Simulation summary

| crystal | symmetry | system | method | mean atomic volume [Å³ per atom] | lab value |
|---|---|---|---|---|---|
| 4H-Cu | P63/mmc | - | LDA | 10.8 | Cu (Fm-3m): volume 11.81 Å³/atom (diffraction) |
| monoclinic HfTiO4 (hafnium titanate) | No. 8 | - | PBE | 13.1 | - |
| tetragonal NiPt2Ti3Ge3 | No. 119 | (001) in-plane biaxial strain of +2.4% | PET-OMat-S (machine-learned potential) | 17.4 | - |
| trigonal NbSi5C6 | No. 156 | - | PBEsol | 11.0 | - |
| GaB2P3 | Cmc21 | +1.2% biaxial strain in the (100) plane | PBE | 14.7 | - |
| CoSe | P63/mmc | at 2 GPa | LAK | 15.1 | CoSe (P63/mmc) at ambient pressure: volume 15.12 Å³/atom (diffraction) |
| wurtzite lithium chloride | - | - | PBEsol | 20.1 | LiCl (Fm-3m): volume 17.00 Å³/atom (diffraction) |
| rhombohedral Cd4S3Te | No. 166 | - | PET-OMAD-S (machine-learned potential) | 21.4 | - |
| SnGeSi6 | P1 | P1 order with 67% unlike pairs | GFN1-xTB (tight binding) | 23.2 | - |
| HfTiSi2O8 | Pmmm | - | PBEsol | 9.7 | - |
| trigonal Sn3SSe2 | No. 164 | - | PBE | 26.7 | - |
| orthorhombic GaZnCuSb2 | No. 47 | - | PBE | 22.0 | - |
| rhombohedral Ga3NO3 | No. 166 | ε_[11-20] = -1%, uniaxial | GFN1-xTB (tight binding) | 11.3 | - |
| Dy5Fe2B7 | Cmmm | - | PBE | 15.5 | - |
| NbP | I41md | +2.25% biaxial strain in the (001) plane | PET-OMat-S (machine-learned potential) | 16.6 | - |
| NbTiCoSi2 | I-4m2 | - | PET-OMat-S (machine-learned potential) | 14.5 | - |
| monoclinic HgZn3Se4 | No. 6 | (010) in-plane biaxial strain of -1.5% | PBEsol | 23.6 | - |
| orthorhombic NbTa3TiC5 | No. 44 | ε_[001] = +1.5%, uniaxial | PBE | 11.1 | - |
| hexagonal Ni2CrTiC2 | No. 189 | - | PBE | 9.4 | - |
| C15 W2Hf | No. 227 | ε_[111] = +3%, uniaxial | PET-OMat-S (machine-learned potential) | 18.6 | unstrained W2Hf (Fd-3m): volume 18.28 Å³/atom (diffraction) |
| trigonal Si2GeSn | No. 156 | (11-20) in-plane biaxial strain of +2.4% | SevenNet-l3i5 (machine-learned potential) | 25.2 | - |
| tetragonal HfSc2BaO6 | No. 121 | - | SevenNet-0 (machine-learned potential) | 13.1 | - |
| tetragonal WS3 (tungsten trisulfide) | No. 140 | pressure: 3 GPa | GFN1-xTB (tight binding) | 20.9 | - |
| tetragonal Fe9ErSi4 | No. 140 | - | PBE | 12.2 | - |